DFT results

1. BeHg3S4 (space group P-43m), at 1 GPa: HSE06+BSE median of the energy distribution of optical transitions 4.536 eV
2. 2H-CuYO₂ (space group No. 194), (0001) plane strained biaxially by -3%: evGW0@r2SCAN calculated direct band gap 4.397 eV, median of the energy distribution of optical transitions 8.921 eV
3. Pd₄RuSc₅ (space group No. 123): MS0 density of states within about 0.2 eV of the Fermi energy 0.480 states/eV per atom
4. Ru2PtAl3 (space group P4/mmm): HSE12 calculated bandgap 0.00 eV
5. chalcopyrite SnCdAs₂: PBEsol G_Hill 23.90 GPa, E_Hill 62.60 GPa, elastic constant C11 75.74 GPa, elastic constant C12 44.66 GPa, elastic constant C13 44.46 GPa, elastic constant C33 74.46 GPa [expt.: Young's modulus 75 GPa]
6. Mo₈Ni₂Ta (space group No. 12): r2SCAN+rVV10 enthalpy of formation 0.13 eV/atom
7. Ga₂Ni₃IrCo₂ (space group No. 115), (001) plane strained biaxially by -0.75%: r²SCAN density of states within about 0.2 eV of the Fermi energy 0.542 states/eV per atom, near-EF spin polarization -43.34 %, maximum site-projected spin moment 1.750 Bohr magnetons, strain-induced change in total energy 0.669 meV/atom, mean in-plane stress σ∥ (positive = tensile) -1.429 GPa
8. FeRb₂F₅ (space group No. 123): r²SCAN cell volume per atom 18.9 Å^3/atom [expt.: FeRb2F5 (Pnma): volume 16.48 Å³/atom (diffraction)]
9. PbCo₄Mn₃ (space group No. 123): PBEsol density of states within about 0.2 eV of the Fermi energy 0.715 states/eV per atom, near-EF spin polarization 91.79 %, maximum site-projected spin moment 3.050 Bohr magnetons
10. cubic perovskite SrNbO3 (space group Pm-3m), +2% biaxial strain in the (001) plane, other dimensions held: optB88-vdW density of states within about 0.2 eV of the Fermi energy 0.261 states/eV per atom
11. Ti₇C₂N₅ (space group No. 12), under 8 GPa pressure: r²SCAN cell parameter a 9.912 Å, unit-cell parameter b 2.990 Å, lattice parameter c 8.973 Å, calculated density 5.387 g/cm^3, nearest-neighbor distance averaged over all atoms 2.098 Å, shortest N nearest-neighbour distance 2.094 Å
12. SnIBr₂ (space group No. 12): MACE-MPA-0+D3(BJ) (machine-learned potential) G_Hill 3.60 GPa, E_Hill 9.40 GPa, polycrystalline Poisson's ratio ν (Hill average) 0.306
13. C₁₀H₅ClF₂As₂OS (space group No. 2): rVV10 cell volume per atom 14.0 Å^3/atom
14. 1T-PtS2 (space group P-3m1), +2% biaxial strain in the (10-10) plane: LMBJ calculated bandgap 1.18 eV [expt.: unstrained PtS2 (P-3m1): band gap 0.95 eV]
15. MoCr₄Ti₂Ta (space group No. 47): MACE-MPA-0 (machine-learned potential) lowest Γ-point phonon frequency excluding acoustic modes (imaginary reported as negative) 92.91 cm⁻¹
16. Al₂NbZr₃C₂ (space group No. 156), (0001) plane strained biaxially by -1%: PBEsol density of states within about 0.2 eV of the Fermi energy 0.366 states/eV per atom, strain-induced change in total energy 2.912 meV/atom, mean in-plane stress σ∥ (positive = tensile) -3.040 GPa
17. Ni₇Fe₆Pt (space group No. 123): PBEsol total magnetic moment per atom 1.43 μ_B/atom
18. SiH₃Cl (space group No. 36): r2SCAN+D3(BJ) enthalpy of formation -0.38 eV/atom
19. Zn₄Ag₄ScYSr₂ (space group No. 12): r²SCAN enthalpy of formation -0.29 eV/atom
20. V₂Ti₂CN₃ (space group No. 65), +2.4% axial strain in the [001] direction: PBEsol+DMFT largest long-lived d-shell local moment in the paramagnetic state 0.385 Bohr magnetons, largest instantaneous d-shell magnetic moment 1.806 Bohr magnetons, ratio of the quasiparticle effective mass to the band mass 1.423
21. CdFe₅ (space group No. 65), constrained to the Fe₅Zn lattice: PBEsol+DMFT calculated bandgap 0.00 eV
22. ZrNiGe (space group P4/nmm), at 10 GPa: r²SCAN cell parameter a 3.760 Å, lattice parameter c 6.327 Å, calculated density 8.264 g/cm^3, nearest-neighbor distance averaged over all atoms 2.511 Å, shortest Ge nearest-neighbour distance 2.407 Å, longest Ge–neighbour distance in the first coordination sphere 2.756 Å
23. HfAg₂BaSe₄ (space group No. 23): LDA reciprocal of the direction-averaged inverse hole effective mass 0.269 m_0
24. Sc4ZrN5 (space group I4/m), +1% biaxial strain in the (100) plane: PET-MAD-S 1.6 (machine-learned potential) cell volume per atom 11.6 Å^3/atom